Simulation summary

monoclinic Cr2WMoN4 (#8), (100) plane strained biaxially by +2.4% | PBE | lattice constant a: 11.84 Å | lattice constant b: 2.864 Å | lattice constant c: 4.958 Å | density: 9.560 g/cm³ | mean distance to the nearest neighbour: 2.092 Å | shortest distance from W to its first shell of neighbours: 2.103 Å
tetragonal B2NAs (#115), (110) plane strained biaxially by -1% | r2SCAN | energy relative to the unstrained cell: 3.087 meV/atom | mean in-plane stress, positive in tension: -4.993 GPa
rhombohedral RuPd (#166) | LDA | density of states within about 0.2 eV of the Fermi level: 1.392 states/eV per atom | mean Fermi velocity: 3.887 10⁵ m/s
trigonal Au4Ag5Sn3 (#156) | PBEsol | density: 12.55 g/cm³ | mean distance to the nearest neighbour: 2.828 Å | lattice constant a: 4.718 Å | lattice constant c: 11.55 Å | mean distance from the Au site to its first shell of neighbours: 3.013 Å
Ga2PSb (P-4m2) | PET-OMat-S (machine-learned potential) | elastic constant C44: 43.45 GPa | Poisson's ratio (Hill average): 0.233 | Vickers hardness (empirical estimate): 5.477 GPa | longitudinal speed of sound in a polycrystal: 4.658 km/s | transverse speed of sound in a polycrystal: 2.748 km/s | elastic Debye temperature: 309.0 K
α-Ga2O3 (R-3c) | GW (G0W0 from PBE) | computed band gap: 4.1 eV [experiment: band gap = 5.1 eV (α, corundum)]
monoclinic CuCdZn4O6 (#8) | r2SCAN | net moment: 0.1 μB per atom
tetragonal HfMoN2F2 (#115) | PBE | net moment: 0.3 μB per atom
tetragonal Sr2MnFeO6 (#123), (001) plane strained biaxially by -0.75% | PBEsol | strain normal to the (001) plane: 0.536 %
orthorhombic W2MoO9 (#65), (001) plane strained biaxially by -1.5% | PET-MAD-S 1.6 (machine-learned potential) | energy relative to the unstrained cell: 10.08 meV/atom | mean in-plane stress, positive in tension: -7.346 GPa
orthorhombic HfP2S6 (#43), (001) plane strained biaxially by -1% | PET-MAD-S 1.6 (machine-learned potential) | volume: 27 Å³ per atom
rhombohedral TiMoCSi (#160) | PBEsol | volume: 13 Å³ per atom
monoclinic ScTaCl8 (#3) | r²SCANh | computed band gap: 3.0 eV
PbTaTe3 (P63/mmc) | SevenNet-0 (machine-learned potential) (remark: doubtful: it relaxed to a cell whose proportions differ from the given one's by over 8%) | volume: 30 Å³ per atom
α-V2O5 (#59), at 5 gigapascals | PBE+U | volume: 12 Å³ per atom [experiment: V2O5 (Pmmn) at ambient pressure: volume = 12.80 Å³/atom (292 K, diffraction)]
Fe3Ir2Co3Ga2 (P4mm) | PBE | density of states within about 0.2 eV of the Fermi level: 0.495 states/eV per atom | spin polarisation near the Fermi level: -33.51 % | largest spin moment on one atom: 2.945 μB
rhombohedral KLiTa2O6 (#160) | SevenNet-l3i5 (machine-learned potential) | volume: 13 Å³ per atom
HgZn7Se4S4 (Pm), +2% biaxial strain in the (001) plane | PET-MAD-S 1.6 (machine-learned potential) | energy relative to the unstrained cell: 6.763 meV/atom | mean in-plane stress, positive in tension: 2.414 GPa
tetragonal SnGe3 (#115), (110) plane strained biaxially by +2% | PBE | volume: 28 Å³ per atom
monoclinic YScIn2N4 (#8) | SevenNet-0 (machine-learned potential) | lowest optical phonon at the zone centre (negative if imaginary): 107.8 cm⁻¹
tetragonal LiAlTe2 (#122) | PET-OMat-S (machine-learned potential) | volume: 31 Å³ per atom
monoclinic TaNb2VO10 (#6), uniaxial [100] strain of +1.5% | PBE | computed band gap: 1.7 eV
HfWCN (R3m) | vdW-DF-cx | computed band gap: 0.0 eV
Pb2ZrSnO6 (P4mm) | r2SCAN | mean electron mass: 0.35 electron masses
3R graphite (C) | rev-vdW-DF2 | density: 2.292 g/cm³ | mean distance to the nearest neighbour: 1.423 Å | lattice constant a: 2.465 Å | lattice constant c: 9.922 Å | shortest distance from C to another atom: 1.423 Å [experiment: a = 2.461, c = 10.061 Å (graphite β, rhombohedral, hexagonal axes); C (phase not stated): density = 2.25 g/cm³ (black form)]
tetragonal BaSrHf2O6 (#123), uniaxial [001] strain of +1.2% | PBEsol | mean transverse strain: -0.214 %
rhombohedral Ga3Al2PAs4 (#160) | PBE | hole mass (harmonic mean over directions): 0.135 m_e
monoclinic ZrHf3Si4 (#6), (001) plane strained biaxially by +1.2% | PBE | lattice constant a: 5.333 Å | lattice constant b: 3.844 Å | lattice constant c: 6.871 Å | density: 8.711 g/cm³ | mean distance to the nearest neighbour: 2.616 Å | shortest distance from Zr to its first shell of neighbours: 2.734 Å
monoclinic Cu2PdSn (#11) | PBEsol | volume: 14 Å³ per atom
orthorhombic HfTi2ZrO8 (#25), [010], [001] shear strain component = +5.4% | PBEsol | mean electron mass: 0.74 electron masses
In5GaSe5S (P3m1) | HSE06@PBE | computed band gap: 0.8 eV
trigonal Hg4Zn4S7Se (#156), -4.5% uniaxial deformation along [0001], cell otherwise fixed | Stillinger-Weber (force field) (remark: without LO-TO splitting) | top optical phonon: 511 cm⁻¹